According to HSE06 with spin–orbit coupling, valence-band holes in monoclinic Zr$_{2}$O(AsO$_{4}$)$_{2}$ in C2/m, no. 12 has a maximum power factor divided by relaxation time at 300 K of 9.5 ×10¹⁰ W/(m K² s), a maximum power factor divided by relaxation time at 600 K of 18 ×10¹⁰ W/(m K² s) and a maximum power factor divided by relaxation time at 900 K of 20 ×10¹⁰ W/(m K² s).
According to HSE06 with spin–orbit coupling, valence-band holes in monoclinic Y$_{2}$ScIn$_{3}$Se$_{6}$ in C2/m, no. 12 has a Seebeck coefficient S at T = 300 K and doping concentration 1e+18 cm⁻³ of 312 μV/K, a Seebeck coefficient S at T = 300 K and doping concentration 1e+19 cm⁻³ of 135 μV/K and a Seebeck coefficient S at T = 300 K and doping concentration 1e+20 cm⁻³ of 37 μV/K.
According to DFT-r2SCAN, monoclinic CuGaSeS in Cc, no. 9 (T = 600 K) has a phonon thermal conductivity in the a direction inside one 100 nm grain of 1.8 W/m·K, a phonon thermal conductivity in the b direction inside one 100 nm grain of 1.8 W/m·K and an intragrain lattice thermal conductivity along c for a grain size of 100 nm of 2.0 W/m·K.
At the r2SCAN+U level, monoclinic MgV$_{4}$O$_{8}$ in Pm, no. 6 (remark: without LO-TO splitting) shows a highest phonon wavenumber at q = 0 (without LO–TO splitting) of 712 cm^-1.
According to DFT-r2SCAN, scheelite LuVO$_{4}$ has a wavenumber shift per unit pressure of the highest-lying mode of 3.3 cm-1/GPa, a Grüneisen parameter of the highest-frequency mode of 0.65, a lowest Grüneisen parameter among modes from 50 cm-1 upward of -0.43 and a volumetric elastic modulus of 165 GPa. In experiments on LuVO4 (I41/amd), the bulk modulus is 147 GPa (powder, high-pressure X-ray diffraction in methanol-ethanol).
According to r2SCAN with spin–orbit coupling, orthorhombic Sr$_{2}$MgSbAs in Cmc2$_{1}$, no. 36 has a thermopower of the undoped material at 600 K assuming DOS-proportional scattering of -635 μV/K and a thermopower of the undoped material at 900 K assuming DOS-proportional scattering of -446 μV/K.
At the r2SCAN+rVV10 level, hexagonal K$_{6}$InTe$_{4}$Cl in P6$_{3}$mc, no. 186 (T = 300 K) shows a frequency at 50% cumulative lattice thermal conductivity of 21 cm^-1 and a frequency at 90% cumulative lattice thermal conductivity of 80 cm^-1.
According to r2SCAN+U, triclinic ZnFe(CO$_{3}$)$_{2}$ in P-1, no. 2 (remark: without LO-TO splitting) has a highest phonon wavenumber at q = 0 (without LO–TO splitting) of 1420 cm^-1.